First-principles data

| compound | symmetry | system | method | result | experimental value |
|---|---|---|---|---|---|
| vacancy-ordered double perovskite Cs2HfBr6 | Fm-3m | - | DD-r2SCANH with spin-orbit coupling | computed E_gap 5.6 eV | - |
| NaLi3Pb2 | Pnma | - | r²SCAN | mean atomic volume 23 Å³/atom | - |
| Rb2ZrOCl4 | P4/mmm | - | r2SCAN+rVV10 | mean atomic volume 28 Å³/atom | - |
| LiPb2InS4 | C2/m | - | r2SCAN+rVV10 | ρ 6.10 g/cc; cohesive energy per atom 3.69 eV/atom | - |
| LaSeI | Pnma | temperature: 300 | Boltzmann equation in PET-MAD, on a structure that the potential relaxed and DFT didn't | coherence fraction κC/κL at 300 K (MLIP, BTE) 9 %; relative contribution of four-phonon processes to the scattering of heat-carrying modes at 300 K, from the Boltzmann transport equation with a machine-learned potential 13 %; MLIP-BTE mean free path Λ50 at 50% thermal conductivity accumulation at 300 K 9.0 nm | - |
| MoO3 | P31m | - | PBEsol | computed minimum direct band gap 2.61 eV | MoO3 (orthorhombic alpha-MoO3, Pnma): smallest direct gap = 3.2 eV (nanostructure, diffuse reflectance spectroscopy) |
| BiBr2F | Immm | - | derived from perturbation theory for the dielectric response (r2SCAN) | in-plane birefringence 0.644 | - |
| CsIr2As2 | I4/mmm | - | r²SCAN | phonon-limited resistivity along the most conductive direction at 300 K 20.65 μΩ cm; ratio of the resistivity along the least conductive direction to that along the most conductive 5.79; phonon-limited resistivity at 77 K from the Ziman formula (r2SCAN) 5.10 μΩ cm; phonon-limited (1/ρ)(dρ/dT) at T = 300 K from r2SCAN 0.36 % per K; Drude mean free time of electrons at 300 K from the r2SCAN functional 15.7 fs; Drude plasma frequency calculated with r2SCAN 3.31 eV | - |
| Ca8Sb4H2O | I4/mmm | - | r²SCAN | magnetic moment per atom 0.0 μ_B/atom | - |
| AgBC4N4 | P-43m | - | r²SCAN | mean atomic volume 19 Å³/atom | - |
| TbTaRu2 | Fm-3m | temperature: 300 | r²SCAN | undoped Seebeck coefficient at 300 K on which both scattering models agree -4 μV/K | - |
| Li8Zr5S14 | C2/m | - | r²SCAN | ρ 3.19 g/cc; formation energy ΔEcp relative to the most competing phases 23 meV atom⁻¹; cohesive energy per atom 4.77 eV/atom | - |